First-principles data

We ran DFT (r2SCAN) on Sb substituting for S (site 3 of 4) in Cd6ZnS4Se3 [R3m] (1 in 12) (remark: doubtful: two programs disagree under PBEsol) and found that its net magnetic moment of the simulation cell (spin only) is 1 Bohr magnetons.
We ran r2SCAN+SOC on a neutral Hf-on-Zr antisite (site 2 of 2) in ScHfZr6 [P-6m2] (24-atom cell) and found that its DOS near E_F (about ±0.4 eV) is 0.851 states/eV per atom.
We ran DFT (PBEsol) on Sr₂ZnPAs [Cmc2₁] and found that its electron effective mass m* is 0.14 m_0.
We ran HSE06+D3(BJ) on a sheet of TaCoTe2 [P21/c] (2 layers) and found that its workfunction is 4.63 eV.
We ran PET-OMat-S (machine-learned potential) on LaYZn4Ga4 [Cmmm] and found that its formation energy is -0.46 eV atom⁻¹.
When substitutional silver on the magnesium site in post-perovskite MgGeO₃ [Cmcm] (1 in 6) is calculated with MGGAC, the net magnetic moment of the simulation cell (spin only) is 1.001 Bohr magnetons and the largest atomic spin magnetic moment is 0.508 Bohr magnetons.
We ran hybrid DFT (HSE06) on substitutional lanthanum on the yttrium site (site 2 of 2) in hexagonal YInO₃ [P6₃cm] (1 in 6) and found that its calculated widest band gap in the vicinity of the Fermi level is 3.609 eV and its calculated E_LUMO − E_HOMO is 3.609 eV. As measured, undoped YInO3 (P63cm) has a band gap of 3.8 eV (powder, diffuse reflectance edge).
When Ba₄N₂ClI [C2/m] is calculated with r2SCAN0, the calculated E_g is 2.78 eV.
When Sc₆GeTe₅ [C2/m] is calculated with hybrid DFT (HSE06), the DOS near E_F (about ±0.4 eV) is 0.436 states/eV per atom.
We ran HISS on a film, in (110) orientation, of Ta₃Nb₄Rh (about 9 Å thick, with V for the outermost Nb) and found that its calculated E_g is 0.00 eV.
We ran LDA+SOC on CoNi₃Cu₂(110) surface [P4mm] (3.5 Å film) and found that its magnetic moment is 0.59 μB per atom.
When substitutional scandium on the hafnium site (site 3 of 4) in Hf₄SSe₃Te₄ [Pm] (1 in 8) is calculated with rVV10, the substitution energy is -0.52 eV.
We ran DFT (PBEsol) on CaPbSn2Te4 [Imma] and found that its formation energy is -0.63 eV atom⁻¹.
When a neutral K vacancy in K2LiAlH6 [Fm-3m] (40-atom cell, from the pure elements) is calculated with MACE-MPA-0 (machine-learned potential), the E_form is 1.57 eV.
We ran DFT (LDA) on CuSbSe(010) surface [Pnma] (10.2 Å film) (remark: doubtful: it includes the strain energy of another functional's geometry) and found that its specific surface energy is 0.53 J m⁻².
We ran DFT (PBEsol) on Mg₄FeRh₅(101) surface [P4/mmm] (12.0 Å film) (remark: doubtful) and found that its magnetic moment is 0.42 μB per atom.
When CaNiIn₄(110) surface [Cmcm] (4.2 Å film) is calculated with DFT (r2SCAN), the mean nearest-neighbor separation is 2.662 Å, the film thickness t from the outermost nuclear positions is 3.071 Å and the minimum atomic pair distance r_min is 2.527 Å.
We ran hybrid DFT (HSE06) on W₂Mo₄AlGa [Pmmm] and found that its DOS near E_F (about ±0.4 eV) is 0.360 states/eV per atom, its Voigt–Reuss–Hill shear modulus is 141.1 GPa, its VRH Young's modulus is 358.5 GPa, its max. Γ phonon freq. (computed cell) is 361.6 cm⁻¹, its ΔE_mix vs. P42/mmc WMo₂Al and P42/mmc WMo₂Ga is -0.631 meV atom⁻¹ and its ν_H is 0.271.
When the (110) surface of Pd5Zn4Al [P4/mmm] (4.4 Å film) is calculated with PET-OMat-S (machine-learned potential), the specific surface energy is 1.06 J m⁻².
When ScIn₂Ga₄AlAs₈ [Pm] is calculated with hybrid DFT (HSE06), the ΔE_mix vs. Pm In₃Ga₄AlAs₈ and Pm Sc₃Ga₄AlAs₈ is 2.813 meV atom⁻¹.
When substitutional antimony on the sulfur site in Cu₃AsS₄ [P4̄3m] (1 in 16) is calculated with DFT (r2SCAN), the DOS near E_F (about ±0.4 eV) is 0.380 states/eV per atom.
We ran DFT (r2SCAN) on a film, in (010) orientation, of WIrCo₂ (about 9 Å thick ({10-10} on the underlying hexagonal axes)) (remark: doubtful) and found that its workfunction is 4.95 eV.
We ran hybrid DFT (HSE06) on Sn substituting for Nb (3-fold site) in Nb2CuCS2 [P3m1] (1 in 8) and found that its DOS near E_F (about ±0.4 eV) is 0.156 states/eV per atom.
When Ba₂Au [I4/mcm] is calculated with PET-MAD-S 1.6 (machine-learned potential), the Voigt–Reuss–Hill shear modulus is 11.63 GPa, the VRH Young's modulus is 30.12 GPa, the single-crystal elastic constant C11 is 46.16 GPa, the single-crystal elastic constant C12 is 16.34 GPa, the single-crystal elastic constant C13 is 12.94 GPa and the single-crystal elastic constant C33 is 43.69 GPa.
We ran hybrid DFT (HSE06) on NbMo₇ [P4/mmm] and found that its DOS near E_F (about ±0.4 eV) is 0.401 states/eV per atom.
We ran SOGGA11 on substitutional titanium on the niobium site in Cu₃Nb₂O₈ [P1̄] (1 in 4) (remark: not the ground state; doubtful: the moment doesn't fit the electron count, so bands are partly filled on this k-mesh) and found that its calculated widest band gap in the vicinity of the Fermi level is 1.604 eV and its calculated E_LUMO − E_HOMO is 0.000 eV. Experiment gives Cu3Nb2O8 (P-1) a band gap of 2.5 eV (film, 145 nm, 295 K, UV-vis absorption edge).
We ran vdW-DF2 on Ti₃V₂Al [Cmmm] (remark: doubtful: the cell and its end members may not have kept one structure) and found that its ΔE_mix vs. Cmmm V₅Al and Cmmm Ti₅Al is 47.27 meV atom⁻¹.
When substitutional cobalt on the copper site in tetragonal spinel GeCu₂O₄ (1 in 8) is calculated with DFT (PBEsol) (remark: not the ground state; doubtful: it relaxed to a cell whose proportions differ from the given one's by over 8%), the DOS near E_F (about ±0.4 eV) is 0.383 states/eV per atom, the DOS spin polarization near E_F is -40.61 %, the net magnetic moment of the simulation cell (spin only) is 9.662 Bohr magnetons and the largest atomic spin magnetic moment is 2.592 Bohr magnetons.
When the (110) surface of Ta2VFe [Fm-3m] (10.8 Å film) is calculated with DFT (r2SCAN), the mean nearest-neighbor separation is 2.595 Å, the film thickness t from the outermost nuclear positions is 8.833 Å and the minimum atomic pair distance r_min is 2.499 Å.
When FrKCl₂ [R3̄m] is calculated with PBEsol+SOC (remark: without LO-TO splitting), the highest phonon wavenumber at q = 0 (without LO–TO splitting) is 143 cm⁻¹.
When a neutral Se-on-Pb antisite (next to 4 Se and 2 Te) in Pb4Se3Te [Cmmm] (32-atom cell) is calculated with optB88-vdW, the calculated E_LUMO − E_HOMO is 0.036 eV.
When Ti₂GeO₆ [C2/c] is calculated with DFT (LDA) (remark: doubtful: it includes the strain energy of another functional's geometry), the formation energy is -2.72 eV atom⁻¹.